Calculated properties

Within DFT (PBEsol), Pb2SbNbO6 (P4/mmm) is found to have a volume of 14 Å³ per atom.
Pb4CCl4 (I4/mmm, no. 139) (using the Cd4CCl4 cell parameters) was studied in revTPSS (remark: doubtful), where its density of states within about 0.2 eV of the Fermi level equals 0.287 states/eV per atom.
Within PET-OMat-S (machine-learned potential), wurtzite CuI (P63mc) (+1% uniaxial strain along [0001]) is found to have a volume of 28 Å³ per atom. Experimentally, unstrained CuI (P63mc) has a volume of 28.51 Å³/atom (diffraction).
HgSnSeTe (Pmm2, no. 25) was studied in PW91, where its calculated band gap equals 0.0 eV.
tetragonal yttrium oxychloride (P4/nmm, no. 129) (-1.5% equibiaxial strain in (001)) was studied in mBJ, where its hole mass (harmonic mean over directions) equals 1.270 m_e.
RuCo3GeSi3 (R3, no. 146) was studied in DFT (PBEsol), where its magnetic moment equals 0.1 μB per atom.
Within DFT (PBE), Pt4Mn (I4/mmm, no. 139) is found to have a formation energy of -0.2 eV per atom.
Within DFT (PBE), CdGaInO4 (R3m, no. 160) ([1-100]–[11-20] shear strain: +6.75%) is found to have an energy relative to the unstrained cell of 7.697 meV/atom and a shear stress of 2.736 GPa.
Cu (I4/mmm) was studied in r2SCAN meta-GGA (remark: doubtful: it includes the strain energy of another functional's geometry), where its energy relative to the bcc structure equals -1.18 meV/atom.
Within DFT (PBEsol), mercury indium selenide (Aem2, no. 39) is found to have a volume of 28 Å³ per atom. Experiment gives HgIn2Se4 (I-4) a volume of 28.00 Å³/atom (diffraction).
wurtzite AlN (P63mc) (+1.2% uniaxial strain along [0001]) was studied in DFT (PBEsol), where its lattice constant a equals 3.106 Å, its lattice constant c equals 5.043 Å, its density equals 3.230 g/cm³, its mean distance to the nearest neighbour equals 1.894 Å, its shortest distance from Al to its first shell of neighbours equals 1.894 Å and its longest distance from Al to its first shell of neighbours equals 1.913 Å. In the lab, unstrained AlN (hexagonal, P63mc) shows a density of 3.255 g/cm³ (298 K). In the lab, unstrained AlN (wurtzite, P63mc) shows a = 3.112 Å.
MoNi (P4/mmm, no. 123) was studied in DFT (PBE), where its bulk modulus equals 236 GPa.
Within DFT (PBEsol), ZnSrH2F2 (Cmmm, no. 65) is found to have a hole mass (harmonic mean over directions) of 0.394 m_e.
wurtzite magnesium sulfide (+1.6% biaxial (0001) strain at constant perpendicular cell length) was studied in DFT (PBEsol), where its energy relative to the unstrained cell equals 4.703 meV/atom and its mean in-plane stress, positive in tension equals 2.038 GPa.
Within HSE06 hybrid DFT, a sheet of CdMg3O4 (remark: doubtful) is found to have an electron affinity of 2.8 eV.
Mo3Nb3CN5 (P4mm) was studied in r2SCAN meta-GGA, where its calculated band gap equals 0.0 eV.
Within DFT (PBEsol), HfSi2O6 (C222, no. 21) (at p = 3 GPa) is found to have a lattice constant a of 5.142 Å, a lattice constant b of 9.701 Å, a lattice constant c of 5.945 Å, a density of 3.703 g/cm³, a mean distance to the nearest neighbour of 1.647 Å and a mean distance from the Hf site to its 4 nearest neighbours of 1.917 Å.
Hf3Se4Te2 (P-3m1, no. 164) was studied in LAK (remark: doubtful: it includes the strain energy of another functional's geometry), where its formation energy equals -1.2 eV per atom.
Within WC, Nb2S5 (I4/mmm, no. 139) is found to have a volume of 34 Å³ per atom.
2H-tungsten diselenide (uniaxial strain ∥ [1-100]: -1.6%) was studied in PBE+D3(BJ) (remark: without LO-TO splitting), where its highest zone-center phonon equals 309 cm⁻¹. As measured, unstrained WSe2 (P63/mmc) has a highest zone-centre phonon of 310 cm⁻¹ (resonant Raman scattering).
wurtzite SiGe (P63mc) was studied in DFT (PBE), where its volume equals 22 Å³ per atom.
WNbAs2P2 (Cm, no. 8) (uniaxial strain ∥ [001]: +3%) was studied in DFT (PBEsol), where its volume equals 16 Å³ per atom.
SnGe4Si (P3m1, no. 156) (-2.25% equibiaxial strain in (11-20)) was studied in DFT (PBE), where its strain normal to the (11-20) plane equals 1.336 %.
Within DFT (PBEsol), VZrTe8 (P422, no. 89) (uniaxial strain ∥ [110]: +1%, transverse dimensions constant) is found to have a calculated band gap of 0.0 eV.
Within DFT (PBE), Ga5YN6 (P2/m, no. 10) (remark: doubtful: it includes the strain energy of another functional's geometry) is found to have a formation energy of -0.2 eV per atom.
PtCo3Fe2 (Cmmm, no. 65) (-3% biaxial (001) strain at constant perpendicular cell length) was studied in DFT (PBE) (remark: doubtful), where its energy relative to the unstrained cell equals 31.34 meV/atom.
SrPbTi2O6 (Pmm2) (+1.5% shear strain between [001] and [100]) was studied in HSEsol, where its calculated smallest direct gap equals 3.512 eV.
Hg2H (P-3m1, no. 164) was studied in DFT-LDA, where its formation energy equals 0.3 eV per atom.
KBiHf2O6 (Pmm2) (-1.5% uniaxial strain along [100]) was studied in DFT (PBEsol), where its lattice constant a equals 4.007 Å, its lattice constant b equals 8.280 Å, its lattice constant c equals 4.153 Å, its density equals 8.448 g/cm³, its mean distance to the nearest neighbour equals 2.130 Å and its shortest distance from O to its first shell of neighbours equals 1.986 Å.
TaSbO5 (Cmcm) was studied in DFT (PBE), where its calculated band gap equals 1.3 eV.
ordered Mg0.5Zn0.5O (R3m, no. 160) (-0.8% equibiaxial strain in (0001)) was studied in DFT-LDA, where its calculated smallest direct gap equals 1.583 eV. When Mg0.5Zn0.5O (alloy, P63mc) is measured, the band gap is 4.5 eV (film).
A sheet of BiSbSe2Te was studied in HSE06@PBE, where its ionization energy equals 5.9 eV.